DFT results

With DFT-HSE06, we obtain for AuSb (space group Cmcm, no. 63) (remark: doubtful: it relaxed to a cell whose proportions differ from the given one's by over 8%) a density of states within about 0.2 eV of the Fermi level of 0.291 states/eV per atom and a mean Fermi velocity of 8.054 10⁵ m/s.

Calculations on Ca2Au2PSb (space group P3m1) (at 3 GPa) with vdW-DF-cx yield a density of states within about 0.2 eV of the Fermi level of 0.125 states/eV per atom.

Calculations on HfPbSe₃Te (space group P3m1, no. 156) ((0001)-plane biaxial strain: +1.6%) with SCAN+rVV10 yield a density of states within about 0.2 eV of the Fermi level of 0.192 states/eV per atom.

Calculations on LaNi₂As₂ (space group I4/mmm, no. 139) with WC yield a density of states within about 0.2 eV of the Fermi level of 0.525 states/eV per atom.

With BLYP, we obtain for Ir₂AgZn₄ (space group Cmmm, no. 65) a density of states within about 0.2 eV of the Fermi level of 0.256 states/eV per atom.

Calculations on TiAuAl2 (space group P4/mmm) with r²SCAN+rVV10 yield a density of states within about 0.2 eV of the Fermi level of 0.434 states/eV per atom and a mean Fermi velocity of 5.287 10⁵ m/s.

Calculations on NbIr3 (space group Pm-3m) (+1% uniaxial strain along [110]) with DFT-r2SCAN yield a density of states within about 0.2 eV of the Fermi level of 0.349 states/eV per atom, a mean Fermi velocity of 6.524 10⁵ m/s, an energy relative to the unstrained cell of 2.551 meV/atom and a uniaxial stress, positive in tension of 5.424 GPa.

With DFT-PBEsol, we obtain for Cd₄S₂SeTe (space group C2/m, no. 12) a density of states within about 0.2 eV of the Fermi level of 0.176 states/eV per atom.

With vdW-DF3-opt1, we obtain for Sc₂ZrO (space group P6₃/mmc, no. 194) a density of states within about 0.2 eV of the Fermi level of 0.779 states/eV per atom.

With DFT-PBEsol, we obtain for beta-Nb2N (space group P-31m) a density of states within about 0.2 eV of the Fermi level of 0.389 states/eV per atom.

In the lab, unstrained NiSi2 (Fm-3m) shows a plasma energy of 4.6 eV (Drude fit to optical constants). In the lab, unstrained NiSi2 (Fm-3m) shows a plasma energy of 4.6 eV. With DFT (LDA), we obtain for CaF2-type nickel disilicide ((111)-plane biaxial strain: +1.2%) a density of states within about 0.2 eV of the Fermi level of 0.302 states/eV per atom, a mean Fermi velocity of 6.771 10⁵ m/s, a Drude plasma energy (mean over directions) of 5.724 eV, a Drude plasma energy (in the basal plane) of 5.798 eV, a Drude plasma energy (along c) of 5.574 eV and a resistivity times mean free path, ρλ (mean over directions) of 12.29 10⁻¹⁶ Ω m².

Calculations on Pd₂Ga₃ (space group P3̄m1, no. 164) (in the Pd₂Al₃ lattice) with DFT-r2SCAN yield a density of states within about 0.2 eV of the Fermi level of 0.256 states/eV per atom.

Calculations on Cu5In (space group C2/m) with mBEEF yield a density of states within about 0.2 eV of the Fermi level of 0.302 states/eV per atom.

Calculations on BaPdGeSi₂ (space group I4mm, no. 107) with WC yield a density of states within about 0.2 eV of the Fermi level of 0.343 states/eV per atom.

Calculations on Ti₂GeO (space group R3m, no. 160) with r²SCAN+rVV10 yield a density of states within about 0.2 eV of the Fermi level of 0.563 states/eV per atom and a mean Fermi velocity of 2.834 10⁵ m/s.

With DFT (LDA), we obtain for 1T-VSe2 (space group P-3m1) (+3% shear strain between [1-100] and [11-20]) a density of states within about 0.2 eV of the Fermi level of 0.739 states/eV per atom, a mean Fermi velocity of 3.263 10⁵ m/s, a spin polarisation near the Fermi level of 0.86 % and a largest spin moment on one atom of 0.148 μB.

Calculations on boron monophosphide (BP) (space group P6̄m2, no. 187) with MS2 yield a density of states within about 0.2 eV of the Fermi level of 0.283 states/eV per atom, a mean Fermi velocity of 14.93 10⁵ m/s and an energy relative to the zinc blende structure of 1547 meV/atom.

With optB88-vdW, we obtain for AuCuSi (space group F-43m) a density of states within about 0.2 eV of the Fermi level of 0.363 states/eV per atom and a mean Fermi velocity of 11.11 10⁵ m/s.

With DFT (LDA), we obtain for eta-Ti₃N₂ (20 GPa) a density of states within about 0.2 eV of the Fermi level of 0.476 states/eV per atom.

Calculations on Nb₂Al₃ (space group P4/m, no. 83) (in the Zr₂Al₃ lattice) with rSCAN yield a density of states within about 0.2 eV of the Fermi level of 0.532 states/eV per atom.

Calculations on CrB-type vanadium monoboride with vdW-DF3-opt2 yield a density of states within about 0.2 eV of the Fermi level of 0.309 states/eV per atom and a mean Fermi velocity of 3.967 10⁵ m/s.

With r²SCAN+rVV10, we obtain for Hf3PbC (space group Cmcm) a density of states within about 0.2 eV of the Fermi level of 0.413 states/eV per atom.

With DFT-PBEsol, we obtain for Ca₂Rh₃Ni (space group R3̄m, no. 166) (+1% [11̄00] uniaxial strain) a density of states within about 0.2 eV of the Fermi level of 0.902 states/eV per atom, an energy relative to the unstrained cell of 0.762 meV/atom and a uniaxial stress, positive in tension of 1.505 GPa.

With DFT-PBEsol, we obtain for Pd₃Zn (space group Pm3̄m, no. 221) (remark: doubtful) a density of states within about 0.2 eV of the Fermi level of 1.018 states/eV per atom.

With DFT-HSE06, we obtain for Zr₄MgSn (space group I422, no. 97) a density of states within about 0.2 eV of the Fermi level of 0.736 states/eV per atom.

Calculations on BaLaAu2Sn2 (space group P-3m1) with DFT-PBEsol yield a density of states within about 0.2 eV of the Fermi level of 0.423 states/eV per atom, a shear modulus (Hill average) of 29.24 GPa, a Young's modulus (Hill average) of 74.71 GPa, an elastic constant C11 of 126.8 GPa, an elastic constant C12 of 37.79 GPa and an elastic constant C13 of 38.71 GPa.

Calculations on LiNiAl₂ (space group Fm3̄m, no. 225) with MS0 yield a density of states within about 0.2 eV of the Fermi level of 0.242 states/eV per atom and a mean Fermi velocity of 9.598 10⁵ m/s.

With DFT-HSE06, we obtain for Ta2Co (space group I4/mcm) (-2% biaxial strain in the (001) plane) a density of states within about 0.2 eV of the Fermi level of 0.632 states/eV per atom, an energy relative to the unstrained cell of 19.21 meV/atom and a mean in-plane stress, positive in tension of -10.37 GPa.

Calculations on Fe₅SiAs (space group P4/mmm, no. 123) ((001)-plane biaxial strain: -1%) with DFT-PBEsol yield a density of states within about 0.2 eV of the Fermi level of 1.097 states/eV per atom, a spin polarisation near the Fermi level of -68.81 %, a largest spin moment on one atom of 2.224 μB, an energy relative to the unstrained cell of 0.624 meV/atom and a mean in-plane stress, positive in tension of -0.625 GPa.

With DFT-PBEsol, we obtain for CrCu₃As₂ (space group P4̄m2, no. 115) a density of states within about 0.2 eV of the Fermi level of 0.518 states/eV per atom, a spin polarisation near the Fermi level of 41.79 %, a shear modulus (Hill average) of 30.88 GPa, a Young's modulus (Hill average) of 85.51 GPa, an elastic constant C11 of 184.1 GPa and an elastic constant C12 of 72.02 GPa.

With SCAN+rVV10, we obtain for ZrMo2C (space group P63/mmc) a density of states within about 0.2 eV of the Fermi level of 0.693 states/eV per atom.

With DFT-HSE06, we obtain for VW (space group Fd3̄m, no. 227) a density of states within about 0.2 eV of the Fermi level of 0.713 states/eV per atom and a mean Fermi velocity of 6.762 10⁵ m/s.